| formula | symmetry | case | experiment | method | remark | result |
|---|---|---|---|---|---|---|
| KFeTe$_{2}$ | C2/c | - | - | GGA-PBE | - | cell length a 7.800 angstrom; unit-cell parameter b 12.70 angstrom; c-axis length 5.933 angstrom; calculated density 4.299 g/cm3; mean NN distance 2.810 angstrom; conventional unit-cell parameter β 113.0 ° |
| NaCl-type TmN | - | - | a = 4.809 Å (NaCl type), density = 10.84 g/cm³ (NaCl type) | GGA-PBEsol | not the ground state | cell length a 4.753 angstrom; calculated density 11.32 g/cm3; mean NN distance 2.376 angstrom |
| Ti3SnO4 | Imm2 | - | - | GGA-PBEsol | - | cell length a 2.803 angstrom; unit-cell parameter b 12.38 angstrom; c-axis length 5.215 angstrom; calculated density 5.986 g/cm3; mean NN distance 2.103 angstrom |
| CrCTe | Pmn2$_{1}$ | under biaxial strain of +2% in the (010) plane | - | GGA-PBE | - | cell length a 3.461 angstrom; unit-cell parameter b 4.631 angstrom; c-axis length 5.905 angstrom; calculated density 6.723 g/cm3; mean NN distance 2.115 angstrom; smallest first-neighbour distance of carbon 2.080 angstrom |
| B8 AlP | - | under biaxial strain of +1% in the (0001) plane | unstrained AlP (F-43m): density = 2.42 g/cm³ | GGA-PBEsol | - | cell length a 3.606 angstrom; c-axis length 5.721 angstrom; calculated density 2.988 g/cm3; mean NN distance 2.526 angstrom; smallest first-neighbour distance of phosphorus 2.526 angstrom; longest center-to-vertex distance in the P coordination polyhedron 2.526 angstrom |
| W$_{2}$ZrS$_{6}$ | P3m1 | under biaxial strain of -1.5% in the (0001) plane | - | PBE+D3(BJ) | - | cell length a 3.221 angstrom; c-axis length 18.02 angstrom; calculated density 6.676 g/cm3; mean NN distance 2.446 angstrom; smallest first-neighbour distance of tungsten 2.419 angstrom; longest center-to-vertex distance in the W coordination polyhedron 2.421 angstrom |
| Zn$_{10}$SSe$_{8}$Te | Cm | - | - | GGA-PBEsol | - | cell length a 28.46 angstrom; unit-cell parameter b 4.006 angstrom; c-axis length 8.008 angstrom; calculated density 5.309 g/cm3; mean NN distance 2.424 angstrom; conventional unit-cell parameter β 98.09 ° |
| HfTiC | R3m | - | - | GGA-PBEsol | - | cell length a 3.170 angstrom; c-axis length 14.90 angstrom; calculated density 9.155 g/cm3; mean NN distance 2.159 angstrom; smallest first-neighbour distance of carbon 2.109 angstrom; longest center-to-vertex distance in the C coordination polyhedron 2.261 angstrom |
| Fe3Co5 | Pmm2 | -1.6% biaxial strain in the (010) plane | - | GGA-PBEsol | doubtful | cell length a 2.399 angstrom; unit-cell parameter b 7.908 angstrom; c-axis length 4.157 angstrom; calculated density 9.733 g/cm3; mean NN distance 2.391 angstrom; smallest first-neighbour distance of cobalt 2.388 angstrom |
| wurtzite CdTe | - | P = 1.5 GPa | CdTe (P63mc) at ambient pressure: a = 4.57, c = 7.47 Å; CdTe (wurtzite, P63mc) at ambient pressure: density = 5.9 g/cm³ (300 K) | GGA-PBEsol | - | cell length a 4.539 angstrom; c-axis length 7.452 angstrom; calculated density 5.995 g/cm3; mean NN distance 2.784 angstrom; smallest first-neighbour distance of cadmium 2.784 angstrom; longest center-to-vertex distance in the Cd coordination polyhedron 2.787 angstrom |
| WMoS$_{2}$Se$_{2}$ | P3m1 | - | - | PBE+D3(BJ) | - | cell length a 3.214 angstrom; c-axis length 24.87 angstrom; calculated density 7.493 g/cm3; mean NN distance 2.448 angstrom; smallest first-neighbour distance of molybdenum 2.405 angstrom; longest center-to-vertex distance in the Mo coordination polyhedron 2.523 angstrom |
| TlMnGeO4 | Pnma | - | - | PBE+U | - | cell length a 11.20 angstrom; unit-cell parameter b 6.664 angstrom; c-axis length 5.434 angstrom |
| ordered Ge$_{0.75}$Sn$_{0.25}$ | P$\bar{4}$m2 | -1.2% [110] uniaxial strain | - | GGA-PBE | - | cell length a 4.213 angstrom; c-axis length 6.029 angstrom; calculated density 5.223 g/cm3; mean NN distance 2.562 angstrom; smallest first-neighbour distance of germanium 2.532 angstrom; longest center-to-vertex distance in the Ge coordination polyhedron 2.651 angstrom |
| niggliite (PtSn) | - | -1% [0001] uniaxial strain | unstrained PtSn (niggliite, P63/mmc): a = 4.111, c = 5.446 Å; unstrained PtSn (niggliite, nickeline group, P63/mmc): density = 13.18 g/cm³ | r²SCAN | - | cell length a 4.153 angstrom; c-axis length 5.426 angstrom; calculated density 12.86 g/cm3; mean NN distance 2.734 angstrom; smallest first-neighbour distance of tin 2.755 angstrom; longest center-to-vertex distance in the Sn coordination polyhedron 2.755 angstrom |
| wurtzite InN | - | under biaxial strain of -1.2% in the (11$\bar{2}$0) plane | unstrained InN (hexagonal, P63mc): a = 3.54, c = 5.705 Å, density = 6.88 g/cm³ (298 K) | GGA-PBEsol | - | cell length a 3.517 angstrom; c-axis length 5.647 angstrom; calculated density 6.990 g/cm3; mean NN distance 2.147 angstrom; smallest first-neighbour distance of indium 2.147 angstrom; longest center-to-vertex distance in the In coordination polyhedron 2.155 angstrom |
| K$_{5}$CuSb$_{2}$ | R$\bar{3}$m | - | - | GGA-PBEsol | - | cell length a 5.890 angstrom; c-axis length 27.85 angstrom; calculated density 2.992 g/cm3; mean NN distance 3.135 angstrom; smallest first-neighbour distance of copper 2.469 angstrom; longest center-to-vertex distance in the Cu coordination polyhedron 2.469 angstrom |
| Cd$_{4}$Fe$_{6}$MoO$_{16}$ | C2 | - | - | PBE+U | - | cell length a 13.63 angstrom; unit-cell parameter b 9.800 angstrom; c-axis length 9.632 angstrom; conventional unit-cell parameter β 134.8 ° |
| LaFeNi4 | P-6m2 | -1.2% biaxial strain in the (11-20) plane | - | GGA-PBEsol | - | cell length a 4.928 angstrom; c-axis length 3.868 angstrom; calculated density 8.664 g/cm3; mean NN distance 2.471 angstrom; smallest first-neighbour distance of iron 2.393 angstrom; longest center-to-vertex distance in the Fe coordination polyhedron 2.414 angstrom |
| CuGa2SiN4 | P-6m2 | +1.5% biaxial strain in the (0001) plane | - | GGA-PBEsol | - | cell length a 3.237 angstrom; c-axis length 9.251 angstrom; calculated density 5.679 g/cm3; mean NN distance 1.910 angstrom; smallest first-neighbour distance of nitrogen 1.869 angstrom; longest center-to-vertex distance in the N coordination polyhedron 1.959 angstrom |
| Cs3BiSbBr9 | P3m1 | - | - | GGA-PBE | - | cell length a 8.184 angstrom; c-axis length 10.02 angstrom; calculated density 4.138 g/cm3; mean NN distance 3.063 angstrom; smallest first-neighbour distance of bismuth 2.780 angstrom; longest center-to-vertex distance in the Bi coordination polyhedron 2.997 angstrom |
| RuFe | Cm | -1% biaxial strain in the (001) plane | - | GGA-PBEsol | doubtful | cell length a 8.365 angstrom; unit-cell parameter b 2.548 angstrom; c-axis length 7.205 angstrom; calculated density 11.22 g/cm3; mean NN distance 2.493 angstrom; smallest first-neighbour distance of iron 2.473 angstrom |
| Ta4Ru2N3 | C2/m | +1.5% biaxial strain in the (001) plane | - | r²SCAN | - | cell length a 5.266 angstrom; unit-cell parameter b 9.329 angstrom; c-axis length 4.748 angstrom; calculated density 13.78 g/cm3; mean NN distance 2.123 angstrom; smallest first-neighbour distance of ruthenium 2.187 angstrom |
| CdHgSeTe | P3m1 | - | - | GGA-PBEsol | - | cell length a 4.466 angstrom; c-axis length 7.305 angstrom; calculated density 6.837 g/cm3; mean NN distance 2.690 angstrom |
| ordered Sc$_{0.75}$In$_{0.25}$N | R$\bar{3}$m | P = 20 GPa | - | GGA-PBEsol | - | cell length a 3.119 angstrom; c-axis length 30.18 angstrom; calculated density 5.990 g/cm3; mean NN distance 2.182 angstrom |
| fcc Rh | - | P = 2.5 GPa | Rh (cF4, Fm-3m) at ambient pressure: a = 3.804 Å; Rh (cubic, Fm-3m) at ambient pressure: density = 12.4 g/cm³ | GGA-PBEsol | - | cell length a 3.769 angstrom; calculated density 12.77 g/cm3; mean NN distance 2.665 angstrom; smallest first-neighbour distance of rhodium 2.665 angstrom; longest center-to-vertex distance in the Rh coordination polyhedron 2.665 angstrom; volume change -0.826 % |
| Co4AlSiO8 | F-43m | +1.2% uniaxial strain along [111] | - | GGA-PBE | - | cell length a 8.227 angstrom; calculated density 4.996 g/cm3; mean NN distance 1.812 angstrom; smallest first-neighbour distance of oxygen 1.677 angstrom; longest center-to-vertex distance in the O coordination polyhedron 1.783 angstrom; mean ε$_{trans}$ -0.394 % |
| GeS$_{2}$-II | - | under biaxial strain of -1.5% in the (110) plane | unstrained GeS2 (I-42d): a = 5.48, c = 9.143 Å (diffraction); unstrained GeS2 (orthorhombic, Fdd2): density = 3.01 g/cm³ | GGA-PBEsol | - | cell length a 5.574 angstrom; c-axis length 8.902 angstrom; calculated density 3.286 g/cm3; mean NN distance 2.233 angstrom; smallest first-neighbour distance of sulfur 2.233 angstrom; longest center-to-vertex distance in the S coordination polyhedron 2.235 angstrom |
| Ti$_{4}$Co$_{5}$Ni | P4/mmm | - | - | GGA-PBEsol | - | cell length a 2.982 angstrom; c-axis length 13.63 angstrom; calculated density 7.467 g/cm3; mean NN distance 2.484 angstrom |
| TiS2 | P-3m1 | +3% biaxial strain in the (0001) plane | unstrained TiS2 (CdI2 type, P-3m1): a = 3.408, c = 5.701 Å; unstrained TiS2 (P-3m1): density = 3.22 g/cm³ (293 K) | PBE+D3(BJ) | - | cell length a 3.462 angstrom; c-axis length 5.435 angstrom; calculated density 3.296 g/cm3; mean NN distance 2.433 angstrom; smallest first-neighbour distance of titanium 2.433 angstrom; longest center-to-vertex distance in the Ti coordination polyhedron 2.433 angstrom |
| MgEu4Rh | F-43m | - | - | PBE+U | - | cell length a 14.82 angstrom |
| BiMn3F12 | Im-3m | - | - | PBE+U | - | cell length a 8.159 angstrom |
| HfZr2N3 | P-3m1 | +0.5% uniaxial strain along [11-20] | - | r²SCAN | - | cell length a 3.168 angstrom; c-axis length 16.39 angstrom; calculated density 9.360 g/cm3; mean NN distance 2.273 angstrom; smallest first-neighbour distance of nitrogen 2.257 angstrom; longest center-to-vertex distance in the N coordination polyhedron 2.306 angstrom |